C12H10Na2O6P2 (C2/c): theory against experiment

Volume. Measurements give 10.45 Å³/atom (110 K, diffraction). Calculations give 10.02 Å³/atom with r2SCAN+rVV10.